Computed values

At the DFT (PBEsol) level, Ca2Sr2Sb2Se (space group #139) (pressure: 1 GPa) shows a volume of 32.9 Å³ per atom.
Experiment gives unstrained MnPt (P4/mmm) a volume of 14.66 Å³/atom (diffraction). According to r2SCAN meta-GGA, CuAu-I-type MnPt ((100)-plane biaxial strain: +3%) has a volume of 15.4 Å³ per atom.
According to HSE06 hybrid DFT, CrLi2Br4 (space group #12) ((010)-plane biaxial strain: +0.8%) has a volume of 24.4 Å³ per atom.
At the r2SCAN meta-GGA level, Ti3Nb2ZrGe2Si (space group #38) shows a volume of 16.8 Å³ per atom.
According to DFT (PBEsol), ordered In4.5Al1.5O (space group #164) has a volume of 21.8 Å³ per atom.
According to MACE-MPA-0 (machine-learned potential), Ba4PBiSe (space group #107) has a volume of 44.6 Å³ per atom.
According to HSE06 hybrid DFT, ordered Ta0.5Nb0.5Sn2 (space group #97) ((110)-plane biaxial strain: +1.5%) has a volume of 22.6 Å³ per atom.
According to HSE06 hybrid DFT, MoNiF6 (space group #148) (under uniaxial strain of -1.2% in the [0001] direction) has a volume of 13.6 Å³ per atom.
In the lab, unstrained ZrPo (P63/mmc) shows a volume of 24.30 Å³/atom (diffraction). At the DFT (PBEsol) level, ZrPo (space group #194) (under uniaxial strain of +1% in the [1-100] direction) shows a volume of 25.2 Å³ per atom.
Experimentally, unstrained MgSiP2 (I-42d) has a volume of 20.65 Å³/atom (diffraction). According to r2SCAN meta-GGA, chalcopyrite MgSiP2 (under uniaxial strain of -3% in the [110] direction) has a volume of 20.6 Å³ per atom.
According to r2SCAN meta-GGA, TiPb2O3F2 (space group #129) has a volume of 14.3 Å³ per atom.
According to MACE-MPA-0 (machine-learned potential), GaPtZr (space group #189) has a volume of 17.9 Å³ per atom.
At the r2SCAN meta-GGA level, CoMn2Ge (space group #216) (remark: doubtful: the run may have ended in a false, metastable or unconverged electronic or spin state) shows a volume of 13.2 Å³ per atom.
At the PET-OMat-S (machine-learned potential) level, chalcopyrite CuBSe2 (space group #122) shows a volume of 17.2 Å³ per atom.
At the r2SCAN meta-GGA level, Ti2YBaO6 (space group #123) shows a volume of 12.1 Å³ per atom.
According to DFT-LDA, Ga3Se2S (space group #156) (pressure: 3 GPa) has a volume of 21.4 Å³ per atom.